First-principles data

Nd2NiO4 (I4/mmm) (at 3 GPa) was studied in DFT (PBE) (remark: not the ground state), where its highest spin moment of any atom equals 2.965 Bohr magnetons. In the lab, Nd2NiO4 (P42/ncm) shows an ordered moment of 3.2 μB (for Nd, at 1.5 K, by neutron diffraction, on a polycrystal). Within DFT (PBE), Hf9Mo3CrGa (P63/mmc) is found to have a highest spin moment of any atom of 0.000 Bohr magnetons. Within r2SCAN meta-GGA, FeNiV2O8 (#12) is found to have a highest spin moment of any atom of 3.990 Bohr magnetons. Sr2LuV2O7 (I4mm) was studied in r2SCAN meta-GGA, where its highest spin moment of any atom equals 1.660 Bohr magnetons. SrMn4CrO7 (#36) was studied in r2SCAN meta-GGA, where its highest spin moment of any atom equals 4.350 Bohr magnetons. MgZn2-type W2Ni3Si was studied in DFT (PBE), where its highest spin moment of any atom equals 0.000 Bohr magnetons. Sc2TiBiO6 (#146) (+2.4% biaxial strain in the (11-20) plane) was studied in DFT (PBEsol), where its highest spin moment of any atom equals 0.324 Bohr magnetons, its strain energy per atom equals 8.120 meV per atom and its ⟨σ_∥⟩ (tension positive) equals 4.513 GPa. MnMoO3F2 (Cmcm) was studied in r2SCAN meta-GGA, where its highest spin moment of any atom equals 4.580 Bohr magnetons.